With PET-OMAD-S (machine-learned potential), we obtain for Ni4MgS6 [R-3] (-1% axial strain in the [0001] direction) a cell volume per atom of 14.2 Å³/atom. Calculations on zincblende gallium antimonide (+3% axial strain in the [110] direction) with MACE-MPA-0 (machine-learned potential) (remark: without LO-TO splitting) yield a maximum zone-center phonon frequency (no LO-TO splitting) of 198 1/cm. As measured, GaSb (F-43m) has a highest zone-centre phonon of 226 cm⁻¹ (by Raman scattering, on a bulk sample). Calculations on AlGa2PAs2 [P3m1] with WC yield a calculated energy band gap of 0.96 eV. Calculations on high-temperature clinoenstatite (MgSiO3) [C2/c] with WC yield a calculated energy band gap of 4.80 eV. Experimentally, MgSiO3 (enstatite, Pbca) has a band gap of 8.8 eV (300 K, normal-incidence specular reflectance). Calculations on VFeSb [F-43m] (on the lattice of NbFeSb) with WC yield a calculated energy band gap of 0.26 eV. With MACE-MPA-0+D3(BJ) (machine-learned potential), we obtain for MgCdZn2O4 [Amm2] (remark: without LO-TO splitting) a maximum zone-center phonon frequency (no LO-TO splitting) of 565 1/cm. With SevenNet-0 (machine-learned potential), we obtain for IrSrBaO4 [I4mm] an enthalpy of formation of -1.93 eV atom⁻¹. Calculations on a 2D slab of GaIn2Se2S (+1.5% uniaxial strain along the shortest lattice vector) with PBEsol yield a lattice parameter a of 3.905 Å, a unit-cell parameter b of 19.93 Å, an average nearest-neighbor distance ⟨d_NN⟩ of 2.517 Å, a thickness d from the bottommost to the topmost atom of 5.234 Å, a shortest center-to-vertex distance in the In coordination polyhedron of 2.551 Å and a d_max from In to its first coordination shell of 2.766 Å. Calculations on GaAl3As4 [P-43m] (under biaxial strain of -0.75% in the (111) plane) with PBE+D3(BJ) yield a total energy per atom referenced to zero strain of 1.381 meV per atom and an avg. in-plane stress (+ = tension) of -1.226 GPa. With PBE, we obtain for a 2D slab of ZrHfO3Te (uniaxial Δa/a_0 = +2% at fixed transverse dimensions, with a the shortest lattice vector) a total energy per atom referenced to zero strain of 3.588 meV per atom and an in-plane uniaxial stress (+ tensile, − compressive) of 2.722 N/m. With PET-MAD-S 1.6 (machine-learned potential), we obtain for Sn3Ge3N8 [C2] an enthalpy of formation of 0.07 eV atom⁻¹. With PBE, we obtain for Co2K3Cl7 [I4/mmm] a crystal density of 2.667 g/cm3, an average nearest-neighbor distance ⟨d_NN⟩ of 2.641 Å, a lattice parameter a of 4.854 Å, a c of 25.55 Å and an average distance from the Co site to its 6 nearest neighbors of 2.446 Å. Calculations on Mo2WS4Se2 [P3m1] (+2.25% axial strain in the [1-100] direction) with PBE0@PBE yield a calculated energy band gap of 1.65 eV. Calculations on Al2Ga2N3Sb [Pm] (constrained to the Ga2Al2N3As lattice) with PBEsol yield an average nearest-neighbor distance ⟨d_NN⟩ of 1.970 Å and an average distance from the Sb site to its 4 nearest neighbors of 2.477 Å. With LDA, we obtain for Ag4ScKO4 [I-4m2] (at a pressure of 10 GPa) a calculated energy band gap of 1.04 eV. Calculations on Se (selenium) [P3121] with PBEsol+D3 yield a wavenumber of the lowest-lying optical phonon at the Brillouin zone centre (negative if imaginary) of 130.9 1/cm. With PBE, we obtain for CuInO2 (copper indium oxide) [P3m1] a DOS within ~0.2 eV of E_F of 0.449 states/eV per atom and an avg. Fermi velocity v_F of 1.882 10⁵ m/s. With SevenNet-l3i5 (machine-learned potential), we obtain for Hf3SnPb2O9 [P4/mmm] a cell volume per atom of 14.3 Å³/atom. Calculations on AlLa2As3 [P-6m2] (at a pressure of 1.5 GPa) with r2SCAN yield a DOS within ~0.2 eV of E_F of 0.388 states/eV per atom. With B3LYP, we obtain for Sc2YN3 [P-3m1] (remark: doubtful: the step to a band edge, which was taken from another method's bands, may not hold here) a calculated lowest direct bandgap of 2.218 eV. Calculations on Cd3CTe [Pmmm] with PBE yield a cell volume per atom of 23.7 Å³/atom. Calculations on a sheet of TiZrSe2Te2 with BLYP (remark: doubtful) yield a work function Φ of 4.65 eV. Calculations on Zn5CdS6 [P3m1] (under biaxial strain of +2% in the (0001) plane) with PET-OMat-S (machine-learned potential) yield a total energy per atom referenced to zero strain of 6.591 meV per atom and an avg. in-plane stress (+ = tension) of 2.425 GPa. Calculations on EuGeN2 [P3m1] with PET-OMat-S (machine-learned potential) yield a bulk modulus B_0 of 83 GPa.